compound; symmetry; system; theory; remark; result; lab value
Ag2Cu5 (0001); R-3m, No. 166; 14.8 Å slab; vdW-DF-cx; doubtful; work function 4.6 eV; -
CaYAgS3 (100); P21/m, No. 11; 7.3 Å slab; HISS; -; calculated bandgap energy 2.0 eV; -
MnFe3Pt4Ni8; Pmm2; -; PBEsol+DMFT; -; "largest persistent d-electron local moment in the paramagnet 3.572 Bohr magnetons; max. instantaneous d moment 3.729 Bohr magnetons"; -
ZrTiFe2H2; C2/m, No. 12; -; LDA; -; density of states within about 0.4 eV of the Fermi energy 0.677 states/eV per atom; -
Ag2Al3; R-3m; (10-11) surface, 7.6 Å film; HSE06; doubtful: it includes the strain energy of another functional's geometry; surface energy γ 0.9 J m-2; -
SiO2; P21/c; (001) surface, 12.3 Å film; r2SCAN; -; electron affinity 2.2 eV; SiO2 (phase not stated): electron affinity 0.9 eV
Pt5Ag7; Pm, No. 6; Pt_Ag^{0} (site 3 of 7), calculated in a cell of 36 atoms; HSE12s; -; density of states within about 0.4 eV of the Fermi energy 0.345 states/eV per atom; -
TiPt2 (010); Immm, No. 71; 7.5 Å slab; LDA; -; density of states within about 0.2 eV of the Fermi energy 1.123 states/eV per atom; -
RuGa2 (001); Fddd, No. 70; 8.7 Å slab; HSEsol; -; work function 4.4 eV; -
15R-ZnS; R3m; Nb substituting for Zn (site 4 of 5), 6.67% Nb; PBEsol; doubtful: the moment doesn't fit the electron count, so bands are partly filled on this k-mesh; "total spin magnetic moment of the cell 1.501 Bohr magnetons; maximum local spin moment 0.927 Bohr magnetons"; -
PbSn4Se5 (100); C2/m, No. 12; 6.1 Å slab; LAK; doubtful: the cells may differ in a second way, such as a distortion that only some of them made, so their differences needn't come from the stated change; ionization energy 4.9 eV; -
Hf2ZrSn2Se10; P-1, No. 2; -; r2SCAN+D3(BJ); -; calculated highest occupied to lowest unoccupied eigenvalue gap 0.171 eV; -
ilmenite-type ZnSnO3; -; -; r2SCAN; -; "a 5.310 Å; c-axis length 14.07 Å; crystal density 6.727 g/cm^3; average nearest-neighbor distance 2.035 Å; average nearest-neighbor distance around Zn (CN = 6) 2.163 Å"; a = 5.284, c = 14.091 Å (powder, X-ray diffraction)
InAl4BAs6; P3m1; -; PBEsol+D3(BJ); -; calculated highest occupied to lowest unoccupied eigenvalue gap 0.000 eV; -
SrAgCuGe2; I-4m2; neutral Sr vacancy, 25-atom cell; optB86b-vdW; -; density of states within about 0.4 eV of the Fermi energy 0.405 states/eV per atom; -
Y2ZrZn3 (10-10); P-3m1, No. 164; 16.8 Å slab; HSE06; -; density of states within about 0.2 eV of the Fermi energy 0.628 states/eV per atom; -
V2GaC; P63/mmc; (10-10) surface, 12.6 Å film; MS1; -; density of states within about 0.2 eV of the Fermi energy 0.702 states/eV per atom; -
ScZnIn; P-62m, No. 189; -; r2SCAN; -; mean atomic volume 20 A^3/atom; -
Pd5Cu5B2; F-43m, No. 216; V_Pd^{0} (14-fold site), 24 atoms per supercell, pure elements as reference; MACE-MPA-0 (machine-learned potential); -; formation enthalpy 2.0 eV; -
Ti5Te8; C2/m, No. 12; Ti_i^{0}, in the tellurium-rich limit, using a cell of 26 atoms; HSE06; doubtful: it includes the strain energy of another functional's geometry; formation enthalpy 1.9 eV; -
MoCr; -; (010) thin film, ~11 Å thick ({110} of the parent cubic lattice), outermost Cr replaced by Ti; PBEsol; -; work function 4.8 eV; -
NaScAs2O7; C2; Sn substituting for As, 16.7% Sn; HSE06; -; "a 7.068 Å; cell parameter along the b axis 8.752 Å; c-axis length 4.898 Å; average distance from the dopant site to its 4 nearest neighbors 1.954 Å; relative change in volume per atom 2.582 %"; -
La2Ir3NiP4; P-4m2, No. 115; V_Ir^{0} (5-fold site), calculated in a cell of 40 atoms; r2SCAN; -; "avg. 1NN radial relaxation around the defect (+ outward, − inward) 0.114 Å; max. displacement of host atoms 0.411 Å"; -
fluorite CaF2; -; -; PET-OMAD-S (machine-learned potential); -; mean atomic volume 13 A^3/atom; volume 13.59 Å³/atom (298 K, diffraction)
Cu2HgGeS3Te; Cm; -; PBEsol; -; lowest q = 0 optical phonon frequency ν_opt (minus sign if imaginary) 36.65 1/cm; -
Ga2AlAs3; P3m1; neutral Ga vacancy (site 1 of 4), 36-atom cell, from the pure elements; LDA; doubtful: it includes the strain energy of another functional's geometry; formation enthalpy 3.4 eV; -
Y4Sc3InN8; Imm2, No. 44; Hf_Y (site 4 of 4), substitution level 1/8; PBEsol; doubtful; substitutional energy -0.8 eV; -
Cd3B2O6; P-1, No. 2; Cd_i^{0}, calculated in a cell of 44 atoms; r2SCAN+D3(BJ); -; "calculated maximum bandgap in the neighbourhood of the Fermi energy 1.376 eV; calculated highest occupied to lowest unoccupied eigenvalue gap 1.376 eV"; -
Ag3VS3Se; R3m, No. 160; -; r2SCAN; -; "a 8.634 Å; c-axis length 10.10 Å; crystal density 4.199 g/cm^3; average nearest-neighbor distance 2.342 Å; average nearest-neighbor distance around Ag (CN = 4) 2.515 Å"; -
Sc4AlInSi4; P4/m, No. 83; -; r2SCAN; -; bulk modulus 101 GPa; -
CmO2; Fm-3m, No. 225; Cl_O, substitution level 1/16; r2SCAN; doubtful; "density of states within about 0.4 eV of the Fermi energy 0.577 states/eV per atom; spin polarization around the Fermi energy 100 %"; -
WTi2VO8; Cmmm, No. 65; -; r2SCAN; not the ground state; "a 6.523 Å; cell parameter along the b axis 6.603 Å; c-axis length 5.939 Å"; -